| crystal | symmetry | system | functional | result | observed |
|---|---|---|---|---|---|
| SrMg₇P | I4mm | - | PBEsol | volume 23.2 Å³/atom | - |
| Y₃Pd₂ | R-3 | - | r2SCAN | density 6.49 g/cm³; energy above competing phases 13 meV/atom; cohesive energy 4.84 eV/atom; states at Fermi level 1.04 per eV per atom | - |
| Sr₂TiTaO₆ | I4/m | - | PBEsol | rise of pressure for each kelvin at fixed volume and 300 K by PBEsol 5.24 MPa/K; mismatch of the mean linear thermal expansion from 300 to 1000 K with 11 × 10⁻⁶/K by PBEsol 0.4 10⁻⁶/K | - |
| Ag₂HgI₄ | P2₁ | - | r2SCAN, at 0 K, by one route | spontaneous polarisation 15.4 μC/cm² | - |
| CsTh₃S₄ | R-3m | - | r2SCAN | net moment 0.00 μB/atom | - |
| HfZrSiI₂ | P3m1 | - | r2SCAN+rVV10 | width of the clear window above the lowest plasmon 0.00 eV; width of the hyperbolic range of photon energy 1.16 eV; chroma C* 6; lightness L* 58; redness a* -6; yellowness b* 0.00 | - |
| NaLi₂In | Fm-3m | - | a learned potential, Reuss's bound at 300 K, on a structure that the potential relaxed and DFT didn't | Reuss bulk modulus at 300 K by a learned potential 23.1 GPa | - |
| K₂MgPb₆ | P-3m1 | - | r2SCAN | volume 33.2 Å³/atom | - |
| Mg₂In | P-62m | - | PBEsol with the coupling to phonons | Sommerfeld coefficient γ 3.79 mJ/(mol K²) | - |
| CsBeBr₃ | Immm | - | r2SCAN+rVV10 | energy of formation -1.58 eV/atom | - |
| ScOsB2 | Pnma | - | r2SCAN | volume 11.3 Å³/atom | - |
| rhombohedral DyOF | - | - | PBEsol, harmonic | top of the phonon spectrum by PBEsol 575 cm⁻¹; most imaginary phonon (negative, or 0 if there is none) by PBEsol 0 cm⁻¹; lowest optical phonon at Γ (negative if imaginary) by PBEsol 103 cm⁻¹ | - |
| YTa₂O₆ | Pmn2₁ | - | r2SCAN | density 7.83 g/cm³; energy above competing phases 127 meV/atom; cohesive energy 7.33 eV/atom; states at Fermi level 0.22 per eV per atom | - |
| trirutile MgTa₂O₆ | - | - | HSE06 | computed band gap 4.44 eV | band gap = 4.28 eV (absorption edge in optical transmission) |
| TaNCl | P2₁/m | - | r2SCAN+rVV10 | volume 17.2 Å³/atom | - |
| YNiP | P-6m2 | - | r2SCAN | volume 16.9 Å³/atom | - |
| Ta₂CrOs | Fm-3m | - | PBEsol | resistivity at 300 K of a square wire 8 nm wide 30.2 μΩ cm | - |
| RbRhO2 | R-3m | - | r2SCAN | energy of formation -1.19 eV/atom | - |
| AgSb2S3Br | P21/m | - | r2SCAN | volume 26.5 Å³/atom | - |
| Li₃In | Fm-3m | - | r2SCAN, quasi-harmonic to first order | mean linear thermal expansion at 300 K by r2SCAN 34.1 10⁻⁶/K; mean Grüneisen parameter at 300 K by r2SCAN 1.22; thermal pressure coefficient at 300 K by r2SCAN 2.46 MPa/K | - |
| K₃SbSe₃S | Cc | - | HSE06 | computed band gap 2.53 eV | - |
| RhTeBr | Pnma | - | a learned potential, at 300 K with vibrations, on a structure that the potential relaxed and DFT didn't | volume at 300 K with vibrations by a learned potential 23.83 Å³ per atom | - |
| YRh₂In | Fm-3m | - | r2SCAN | phonon-limited resistivity at 300 K along the best direction in r2SCAN 16.02 μΩ cm; ratio of the highest to the lowest resistivity by direction in r2SCAN 1; phonon-limited resistivity at 77 K by Ziman's formula in r2SCAN 2.73 μΩ cm; rise of the phonon-limited resistivity with temperature at 300 K in r2SCAN 0.355 % per K; Drude lifetime of the electrons at 300 K 35.5 fs; plasma energy in r2SCAN 2.93 eV | - |
| Cs₂PbCl₆ | P-3m1 | - | the Bethe-Salpeter equation (on r2SCAN's bands) | binding energy of the lowest singlet exciton by the Bethe-Salpeter equation 1.240 eV; height of the first bright exciton above the lowest singlet 471 meV; total oscillator strength of the first bright exciton 0.53 per nm³; height of the lowest singlet exciton above the lowest triplet 213.1 meV | - |
| Ba2Cu2Se | R-3m | - | isotropic Eliashberg theory in PBEsol | superconducting temperature by isotropic Eliashberg theory 0.0 K | - |
| AsI₃ | R-3 | - | a calculation of effective masses (r2SCAN on HSE06+D3's structure, without spin-orbit coupling) | hole mass in the lightest direction 1.51 mₑ; hole mass in the heaviest direction 1.75 mₑ; holes' distance to the next band at their edge 0.38 eV; electrons' least distance to the next band, among the states near their edge 0.01 eV; holes' least distance to the next band, among the states near their edge 0.07 eV; mean mass of the heavier carrier in r2SCAN 1.59 mₑ | - |
| SrCu₂Ga | R-3m | - | r2SCAN | least plasma energy over polarisations 2.47 eV; share of sunlight that a flat surface absorbs 33 %; plasmonic quality −ε1/ε2 at 555 nm 0.80; reflectance at 555 nm 58 %; transmittance of daylight through a film 10 nm thick 53 %; contrast of the reflectance between polarisations at 555 nm 27 points | - |
| Na₂CuSn₁₄As₂ | F-43m | element: Na | a learned potential, harmonic, on a structure that the potential relaxed and DFT didn't | lowest optical phonon at Γ (negative if imaginary) by a learned potential 33 cm⁻¹; highest phonon at Γ without the LO shift by a learned potential 209 cm⁻¹; lowest phonon among the waves that double the cell (negative if imaginary) by a learned potential 23 cm⁻¹; most imaginary phonon (negative, or 0 if there is none) by a learned potential 0 cm⁻¹; top of the phonon spectrum by a learned potential 209 cm⁻¹; mean phonon frequency by a learned potential 117 cm⁻¹ | - |
| Hf₅Te₄ | I4/m | - | r2SCAN+rVV10, from the optical spectrum | plasma energy of the free electrons 2.74 eV | - |
| CsKP3 | Fmmm | - | r2SCAN | density 2.69 g/cm³; energy above competing phases 3 meV/atom; cohesive energy 2.93 eV/atom | - |
| CsRhCd₄As₂ | P4/mmm | - | r2SCAN | spin polarisation of the current, negative for the minority spin 0.0 %; lowest plasma frequency of any direction 2.24 eV; highest plasma frequency of any direction 2.53 eV; resistivity times mean free path 41.8 10⁻¹⁶ Ω m²; resistivity times mean free path, along the best axis 41.2 10⁻¹⁶ Ω m²; resistivity times mean free path, along the worst axis 43.1 10⁻¹⁶ Ω m² | - |
| CuGaGe | F-43m | - | r2SCAN | density 7.00 g/cm³; cohesive energy 3.51 eV/atom; states at Fermi level 0.293 per eV per atom | - |